Sr$_2$Cd$_2$SiGe in P4mm, tetragonal was studied in PBEsol, where its cell volume per atom equals 25.1 Å^3/atom.
Within LDA, ordered Hg$_{0.5}$Mg$_{0.5}$S in P3m1, trigonal is found to have a softest optical mode frequency at q = 0 (negative if unstable) of 45.27 cm^-1.
Within HSE06, ScIn2AlN4 in Cmmm (at 4.5 GPa) is found to have a longest center-to-vertex distance in the N coordination polyhedron of 2.348 Å and a relative change in volume ΔV/V$_0$ of -1.988 %.
Within MS-B86bl, InGa$_5$Se$_5$S in Cm, monoclinic (at 4 GPa) is found to have a calculated bandgap energy of 1.07 eV.
Within MACE-MPA-0 (machine-learned potential), HgZn4Te5 in P3m1 is found to have an elastic constant C$_{44}$ of 16.30 GPa, a VRH Poisson's ratio of 0.312, a polycrystalline longitudinal sound velocity of 3.437 km/s, a S-wave velocity of the polycrystalline material of 1.797 km/s and a Debye temperature (elastic) of 190.1 K.
Within BLYP, PdIn$_2$ intermetallic in I4/mcm, tetragonal is found to have a cell volume per atom of 22.9 Å^3/atom.
ZnMoN2 in P63mc (+1% biaxial strain in the (10-10) plane) was studied in PBEsol, where its softest optical mode frequency at q = 0 (negative if unstable) equals 61.49 cm^-1.
Within SevenNet-l3i5 (machine-learned potential), CaMgGa2 in Fm-3m is found to have a cell volume per atom of 21.3 Å^3/atom.
the manganese iron zinc nitride MnFe$_2$ZnN in P4/mmm, tetragonal (+2% biaxial strain in the (110) plane) was studied in vdW-DF-C09, where its calculated bandgap energy equals 0.00 eV.
MoSiC$_2$ in R3m, rhombohedral was studied in r2SCAN, where its E$_{form}$ equals 0.22 eV per atom.
HfPdGa$_2$ intermetallic in P4/mmm, tetragonal was studied in HISS, where its cell volume per atom equals 16.4 Å^3/atom.
the potassium rubidium magnesium arsenide KRbMg$_2$As$_2$ in P4mm, tetragonal was studied in M06-HF, where its calculated bandgap energy equals 5.61 eV.
KNa2CdH5 in Immm (on the lattice of KNa2MgH5) was studied in HSE06, where its calculated bandgap energy equals 1.91 eV.
Within HSE06, the lanthanum iridium oxide La$_6$IrO$_{12}$ in R$\bar{3}$, rhombohedral (+0.8% uniaxial strain along [0001]) is found to have a largest single-site spin moment (m$_{max}$) of 1.493 μB, a total energy per atom referenced to zero strain of 0.476 meV per atom and a uniaxial stress (tension positive) of 1.188 GPa.
Within HSE06, orthorhombic Bi$_2$SiO$_5$ in Cmc2$_1$, orthorhombic is found to have a calculated bandgap energy of 4.06 eV.
the cesium thallium yttrium selenide CsTlY$_2$Se$_4$ in P$\bar{6}$m2, hexagonal was studied in vdW-DF3-opt1, where its calculated bandgap energy equals 1.43 eV.
Within TASK, the lithium lutetium niobium oxide LiLu$_2$NbO$_6$ in R3, rhombohedral (on the lattice of LiLa2NbO6) is found to have a calculated min. direct gap of 4.292 eV.
LiCuSc2Se4 in I-42m was studied in PBEsol, where its hole effective mass m$_h$* harmonically averaged over directions equals 1.710 mₑ, its G$_{VRH}$ equals 9.02 GPa, its Young's modulus E in the Hill approximation equals 25.42 GPa, its elastic constant C$_{11}$ equals 56.23 GPa and its elastic constant C$_{12}$ equals 45.48 GPa.
Within PBEsol, LuTaN$_2$O in Fmm2, orthorhombic is found to have an electron effective mass m* of 0.47 mₑ.
MgRh$_5$ intermetallic in P$\bar{6}$2m, hexagonal (+2% biaxial strain in the (0001) plane, other dimensions held) was studied in PBEsol, where its softest optical mode frequency at q = 0 (negative if unstable) equals 112.8 cm^-1.
In experiments on unstrained WSe2 (P63/mmc), the smallest direct gap is 1.62 eV (spectroscopic ellipsometry). Within HSE06+D3(BJ), 2H-WSe2 in P63/mmc (+0.75% biaxial strain in the (0001) plane) is found to have a calculated min. direct gap of 1.834 eV.
PdRh2 in P-3m1 was studied in r2SCAN, where its ρ$_{ab}$ (phonon-limited, 300 K) equals 8.902 μΩ cm, its ρ$_c$ (phonon-limited, 300 K) equals 10.82 μΩ cm, its λ$_e$-ph equals 0.441 and its average distance an electron travels between collisions at 300 K equals 5.338 nm.
Within r2SCAN, FeCo5Al3Si3 in Imm2 (remark: doubtful) is found to have a Fe–neighbour distance averaged over the 8 closest atoms of 2.409 Å.
B4N2AsP in Pm was studied in HSEsol (remark: doubtful), where its calculated bandgap energy equals 0.34 eV.